First-principles data

Compound	Symmetry	experiment	Functional	Calculated energy gap [eV]
KU₂(PO₄)₃	#167	-	hybrid DFT (HSE06)	3.31
NaPuW₂O₈	#82	-	hybrid DFT (HSE06)	3.05
Mg₃Ga₇	#12	-	DFT (r2SCAN)	0.00
Ca₂TiSiO₆	#225	-	GW (G₀W₀@r2SCAN)	4.71
K3Li3MgI8	R-3m	-	r2SCAN+rVV10	3.98
Cs2YPuSe4	P2/m	-	hybrid DFT (HSE06)	1.85
NiPd₅Pt₆	#71	-	hybrid DFT (HSE06)	0.00
Bi₂O₂IBr	#99	Bi2O2IBr (alloy, P4/nmm): band gap 1.81 eV (diffuse-reflectance absorption edge)	hybrid DFT (HSE06)	2.31
YOsPO	#129	-	DFT (r2SCAN)	0.00
Rb3NpF8	I4/mmm	-	hybrid DFT (HSE06)	3.39
Li₂SrPaF₈	#82	-	hybrid DFT (HSE06)	3.37
C₁₅H₁₄Cl₂	#2	-	hybrid DFT (HSE06)	4.47
C14H12ClCuN2O4	C2/c	-	r2SCAN+rVV10	1.05
Sn₄(C₂O₄)(PO₄)₂	#14	-	hybrid DFT (HSE06)	3.29
CeMgInBr6	P-31c	-	hybrid DFT (HSE06)	3.84
YTiSi₂O₇	#5	-	hybrid DFT (HSE06)	3.27